According to r2SCAN+U, Mg2NiO2(BO3) (space group Pbam) has a magnetic moment of 0.00 μB per atom. At the PBE level, La2TaN3S (space group P4/nmm) shows a magnetic moment of 0.00 μB per atom. According to r2SCAN+D4, C3O3N3Cl3 (space group R-3c) has a density of 1.94 g/cm³ and an energy above competing phases of 315 meV/atom. At the PBE level, Hf6O9N2 (space group Cm) shows a formation energy of -3.00 eV per atom. At the PBE level, AgBiMn2O6 (space group Imma) shows a formation energy of -1.21 eV per atom. According to HSE06, orthorhombic perovskite CaHfS3 has a computed band gap of 2.34 eV. At the PBE level, NbOsSi (space group P-62m) (nonmagnetic calculation) shows a volume of 15.1 Å³ per atom. At the r2SCAN with spin-orbit coupling in second variation level, Cs2NaFeF6 (space group Fm-3m) shows an orbital moment of the most magnetic atom in r2SCAN of 0.010 μB. According to r2SCAN+U+rVV10, LiMnTiI6 (space group R3) (remark: the magnetic order is undecided) has a largest atomic moment of 4.61 μB, a magnetisation of 0.23 T and a lead of parallel spins over the best other order of 0.0 meV per magnetic atom. According to PBE, KMoF4 (space group Cmcm) has a formation energy of -2.47 eV per atom. At the r2SCAN+rVV10 level, CsCuTiSe3 (space group Cmcm) shows a volume of 24.8 Å³ per atom. At the r2SCAN level, ThMnCo4 (space group P63mc) shows a volume of 14.7 Å³ per atom. At the r2SCAN+rVV10 level, CsTiBr3 (space group P63/mmc) shows a density of 4.46 g/cm³, an energy above competing phases of -50 meV/atom and a cohesive energy of 3.74 eV/atom. According to derived from G0W0 from HSE06, CsYHgSe3 (space group Cmcm) (start: HSE06) has a widening of HSE06's gap by G0W0 of 0.63 eV. At the r2SCAN level, L12 Pt3In (space group Pm-3m) shows a volume of 16.2 Å³ per atom. Experimentally, it has a volume of 15.86 Å³/atom (diffraction). According to HSE06, CdSiAs2 (space group Pna21) has a computed band gap of 1.64 eV. Measurements on CdSiAs2 (chalcopyrite, I-42d) find a band gap of 1.55 eV.